Computed values

We ran PBE on Sr2SnTiO6 (strontium tin titanium oxide) [#123] and found that its calculated band gap Eg is 1.91 eV.
When NbTiN2 (niobium titanium nitride) [#174] (in the NbRuN2 lattice) is calculated with PBE, the calculated band gap Eg is 0.00 eV.
When BrCl2K3 [#187] is calculated with GW (G₀W₀@LDA), the calculated band gap Eg is 6.93 eV.
When a two-dimensional (2D) nanosheet of SSeZr is calculated with PBEsol, the calculated band gap Eg is 0.67 eV.
When InSe (R3m) is measured, the band gap is 1.25 eV (γ, single crystal, 298 K, PL peak energy, exfoliated multilayer flake about 20 nm thick, photoluminescence). When gamma-InSe [R3m] is calculated with HSE06+D3(BJ)-ATM, the calculated band gap Eg is 1.01 eV.
When CaCu5-type Co5Gd (-3% [0001] uniaxial strain) is calculated with LAK, the calculated band gap Eg is 0.00 eV.
We ran LDA on sinoite (disilicon dinitride oxide) ((001) plane strained biaxially by -1%) and found that its calculated band gap Eg is 5.17 eV.
Experiment gives Al0.5Ga1.5O3 (alloy, monoclinic beta, C2/m) a band gap of 5.15 eV (film, XPS energy loss onset). We ran LDA on Ga3AlO6 [Cm] (+2% biaxial strain in the (001) plane) and found that its calculated band gap Eg is 2.02 eV.